First-principles data

r²SCAN+rVV10 gives C19H14FNO2 (P-1) a volume of 9 Å³ per atom.

r²SCAN+U predicts that ScWMoO6 (P-31c) has a volume of 12 Å³ per atom.

DFT-r2SCAN predicts that CaY3Pt4 (No. 139) has a volume of 21 Å³ per atom.

DFT-r2SCAN predicts that Mg2Ti (No. 164) has a volume of 20 Å³ per atom.

DFT-r2SCAN predicts that NaScIn2F6 (No. 160) has a volume of 16 Å³ per atom.

r²SCAN+rVV10 gives PuSe2Cl4 (No. 2) a volume of 30 Å³ per atom.

DFT-r2SCAN predicts that PbZnTi2O6 (No. 15) has a volume of 15 Å³ per atom.

DFT-r2SCAN gives LiAc2RuO6 (C2/m) a volume of 13 Å³ per atom.

r²SCAN+U gives Li4MgNi3O8 (No. 13) a volume of 8 Å³ per atom.

r²SCAN+rVV10 gives Rb2NaAcCl6 (P21/c) a volume of 32 Å³ per atom.

DFT-r2SCAN predicts that Cu2CoSiS4 (Pmn21) has a volume of 18 Å³ per atom. Measurements on Cu2CoSiS4 (I-42m) find a volume of 17.87 Å³/atom (diffraction).

DFT-r2SCAN gives Ca3PbTi4O12 (No. 6) a volume of 12 Å³ per atom.